DFT results

At the HSE level, hexagonal SrCdOS (space group P6₃mc, hexagonal) shows a calculated band gap of 3.00 eV.

At the a learned potential (on structures that it relaxed and DFT didn't) level, tetragonal ErCu₂Ge₂ (space group I4/mmm, tetragonal) (ion: H, by: interstitial, directions: 1) shows a migration barrier for interstitial H along the easiest path, by a learned potential of 0.32 eV.

At the r²SCAN level, hexagonal BaCu (space group P6₃/mmc, hexagonal) shows a calculated band gap of 0.00 eV.

At the GGA-PBE level, the (111) surface of SrPb (space group Cmcm) shows a work function of 3.31 eV.

At the r²SCAN level, orthorhombic Na₂NiO₂ (space group Immm, orthorhombic) shows a density of 3.74 g/cm³, an energy above competing phases of 6 meV/atom and a cohesive energy of 3.88 eV/atom.

At the GGA-PBE level, hexagonal BaPd₂ (space group P6/mmm, hexagonal) shows a volume of 26.6 Å³ per atom.

At the r²SCAN level, cubic CaNi₄In (100) (space group F-43m, cubic) shows a work function of 2.85 eV.

According to PET-MAD (on structures that it relaxed, not DFT), tetragonal WReGa (001) (space group P4/nmm, tetragonal) has a barrier to splitting gaseous H2 by a learned potential, which relaxed the structures of 0.61 eV.

According to vdW-DF-cx, trigonal RhTeI (space group P3m1, trigonal) has a net magnetic moment of 0.00 μB per atom.

According to r²SCAN, ScBeAlC2 (space group P21/m) has a density of 3.34 g/cm³ and a cohesive energy of 5.83 eV/atom.

At the r²SCAN level, cubic cesium trifluorostannate (space group Pm-3m, cubic) shows a volume of 21.2 Å³ per atom. In the lab, CsSnF3 (P21/c) shows a volume of 22.72 Å³/atom (296 K, diffraction).

According to our DFT code (PBE), Ru Σ7(21-30) with Pd has a work of separation of 4.56 J/m², an embrittling potency of 0.773 eV per solute, a segregation energy of the least bound solute of -0.679 eV and a boundary expansion of 0.805 Å.

According to GGA-PBE, hexagonal LaGa₂ (space group P6/mmm, hexagonal) has a formation energy of -0.70 eV per atom. Measurements on LaGa2 (P6/mmm) find a formation enthalpy of -207 kJ/mol (298.15 K, liquid gallium solution calorimetry).

According to VASP (HSE06, coarse mesh), GaIn₃As₄ under −1.15% strain has a radiative coefficient B of 0.651 10⁻¹⁰ cm³/s, a log10 of the direct electron Auger coefficient Cn of -28.29 cm⁶/s and a height of the lowest X or L valley of 0.575 eV.

According to r²SCAN, tetragonal Cs₂Zr₁₁NbTe₈ (001) (space group P4mm, tetragonal) (another cut) has a surface energy of 0.28 J/m².

At the VASP (PBE) level, VV⁰ in 3C-SiC with cap Sn and back Sn at (−0.5, −0.5, −0.5)% strain shows a zero-field splitting D of 1537 MHz and a rhombic splitting E of 27.5 MHz.